rigid-ion Morse (force field) gives anatase TiO2 [I41/amd] a volume of 11 Å3/atom. Experiment gives it a volume of 12.01 Å³/atom (diffraction). r²SCAN+D4 gives ordered Mg0.75Zn0.25Se0.25S0.25Te0.5 [Pm, #6] (m/n superlattice, m = 2, n = 2) a volume of 27 Å3/atom. r2SCAN meta-GGA predicts that ordered Si0.5Ge0.5O2 [P222_1, #17] (m/n superlattice, m = 4, n = 4) has a volume of 15 Å3/atom. DFT (PBEsol) gives ordered Cd0.5Hg0.5Te [P4/nmm, #129] (m/n superlattice, m = 2, n = 2) a volume of 27 Å3/atom. HSE06 hybrid DFT gives InSc3Se3S3 [R3, #146] (m/n superlattice, m = 2, n = 2) a volume of 23 Å3/atom. PET-OMat-S (machine-learned potential) gives ZnAuPt2Ba4 [P-6m2, #187] a volume of 40 Å3/atom. DFT (PBEsol) gives YInN [P3m1] (2 + 2 superlattice) a volume of 18 Å3/atom. r2SCAN meta-GGA predicts that ordered CuCNSe0.5S0.5 [P3m1, #156] (m/n superlattice, m = 2, n = 2) has a volume of 18 Å3/atom. DFT (PBEsol) predicts that TiTa [P-6m2, #187] (m/n superlattice, m = 1, n = 1) has a volume of 17 Å3/atom. PET-OMAD-S (machine-learned potential) gives ordered Mg0.5Cd0.5Te0.5Se0.5 [P4/mmm, #123] (m/n superlattice, m = 1, n = 1) a volume of 24 Å3/atom. PET-MAD-S 1.6 (machine-learned potential) gives V4TaZr [F-43m, #216] (m/n superlattice, m = 1, n = 1) a volume of 16 Å3/atom. DFT (PBEsol) gives AgCuO3 [P2, #3] (m/n superlattice, m = 2, n = 2) a volume of 11 Å3/atom. DFT (PBEsol) gives ordered Zn0.5Cd0.5S0.5Se0.25Te0.25 [P-4, #81] (m/n superlattice, m = 2, n = 2) a volume of 25 Å3/atom. TPSS gives Li2SiTe3 [Imm2] a volume of 30 Å3/atom. HSE06 hybrid DFT gives YSiGe [P6/mmm, #191] (m/n superlattice, m = 3, n = 3) a volume of 20 Å3/atom. MACE-MPA-0 (machine-learned potential) predicts that CrRu2ZnGa [P4/mmm] (1 + 1 superlattice) has a volume of 14 Å3/atom.